{"formula": "Li2VGeO5", "sg": "No. 129", "case": "Mg_Li, Mg doping level: 12.5%", "xc": "optB88-vdW", "total magnetic moment per cell [μ_B]": 5, "maximum local spin moment [μ_B]": 1.264}
{"formula": "SnTe", "sg": "No. 62", "case": "ultrathin sheet, 1-layer-thick film", "xc": "r2SCAN+rVV10", "electron affinity (EA) [eV]": 3.28, "expt.": "SnTe (cubic, Fm-3m): electron affinity = 4.5 eV (298 K)"}
{"formula": "Bi2Ge3O9", "sg": "No. 176", "xc": "r²SCAN", "cell parameter a [angstrom]": 7.001, "cell length c [angstrom]": 9.902, "expt.": "a = 7.006, c = 9.786 Å (diffraction)"}
{"formula": "marrite (AgPbAsS3)", "xc": "HSE", "formation enthalpy [eV per atom]": -0.30}
{"formula": "MoFe2Al(110)", "sg": "No. 225", "case": "film thickness 4.1 Å", "xc": "r²SCAN", "remark": "not the ground state; doubtful", "near-Fermi-level density of states (DOS, window half-width ≈ 0.2 eV) [states/eV per atom]": 0.822, "spin polarisation near the Fermi level [%]": -55.82, "maximum local spin moment [μ_B]": 2.009}
{"formula": "ScGeTe4", "sg": "No. 36", "xc": "rev-vdW-DF2", "calculated band gap [eV]": 0.00}
{"formula": "Au2Ga2Sb(0001)", "sg": "No. 194", "case": "film thickness 19.2 Å", "xc": "r²SCAN", "specific surface energy [J m-2]": 0.64}
{"formula": "Na2SrO2(11-20)", "sg": "No. 164", "case": "film thickness 9.4 Å", "xc": "LDA", "remark": "doubtful: it includes the strain energy of another functional's geometry", "specific surface energy [J m-2]": 1.09}
{"formula": "Hf2IrAl8", "sg": "P4/mmm", "xc": "r2SCAN+D3(BJ)-ATM", "volume per atom [Å^3/atom]": 16.6}
{"formula": "TiCo4Cu", "sg": "F-43m", "case": "neutral Co-on-Ti antisite, 24-atom cell, from the pure elements", "xc": "OFR2", "remark": "doubtful: it includes the strain energy of another functional's geometry", "formation energy E_f [eV]": 2.36}
{"formula": "RbKMgH4", "sg": "I4mm", "xc": "PET-MAD-S 1.6 (machine-learned potential)", "elastic tensor component C44 [GPa]": 15.48, "Poisson's ratio (Voigt–Reuss–Hill average)": 0.162, "polycrystalline P-wave velocity [km s⁻¹]": 4.645, "transverse acoustic velocity v_T in polycrystalline form [km s⁻¹]": 2.950, "θ_D^el [K]": 380.8}
{"formula": "ScCr2Ga4(101)", "sg": "No. 139", "case": "film thickness 7.8 Å", "xc": "r2SCAN+rVV10", "remark": "doubtful", "work function Φ [eV]": 4.79}